First-principles data

Ba₂O₆SnTi (space group Fm3̄m, cubic), at 8 GPa by DFT-PBEsol -> lattice parameter along the a axis 7.986 angstrom, density 7.005 g/cm³, mean nearest-neighbour (NN) spacing 2.134 angstrom
2H-AsGa by DFT-PBE -> heat of formation -0.34 eV/atom [expt.: AsGa (zincblende, F-43m): formation enthalpy -74.1 kJ/mol (298.15 K)]
CNNbTa (space group R3m, rhombohedral), (112̄0) in-plane biaxial strain of -1.5% by PET-OMat-S (machine-learned potential) -> elastic strain energy 8.332 meV atom⁻¹, mean in-plane stress (negative in compression) -8.105 GPa
CoMoS2Se2, sheet, -1.5% uniaxial strain in its plane, at right angles to a shortest lattice vector by DFT-PBE -> lateral strain ε_lat (in-plane) 0.775 %
Co8GeSi7 (space group R3), +3.6% shear strain between [0001] and [1-100] by DFT-PBEsol -> mean nearest-neighbour (NN) spacing 2.292 angstrom, shortest Ge nearest-neighbour distance 2.328 angstrom, longest center-to-vertex distance in the Ge coordination polyhedron 2.771 angstrom
AlEuGa₃ (space group I4mm, tetragonal) by DFT-PBE -> atomic volume 20.9 Å3/atom
MgSnZn2O4 (space group P-42m), +1.6% uniaxial strain along [001] by PBE+D3 (remark: doubtful) -> average electron effective mass 0.50 mₑ
Cd₂HgSe₆Zn₃ (space group P3m1, trigonal) by MACE-MPA-0+D3(BJ) (machine-learned potential) -> Voigt–Reuss–Hill shear modulus 15.69 GPa, Young's modulus (Voigt–Reuss–Hill average) 42.94 GPa, single-crystal elastic constant C11 74.35 GPa, single-crystal elastic constant C12 44.61 GPa, single-crystal elastic constant C13 37.41 GPa, single-crystal elastic constant C33 105.4 GPa
In2TeSe, sheet, -1% uniaxial strain in its plane, at right angles to a shortest lattice vector by hybrid DFT (HSE06) (remark: doubtful) -> IP 5.68 eV
hexagonal MoP by DFT (LDA) -> atomic volume 13.9 Å3/atom [expt.: volume 14.35 Å³/atom (diffraction)]
In3Li5O4 (space group C2/m) by DFT-PBE -> atomic volume 14.0 Å3/atom
Co₂Nb (space group Fd3̄m, cubic) by DFT (LDA) -> calculated band gap 0.00 eV [expt.: band gap 0 eV (MgCu2 type, a metal, no gap)]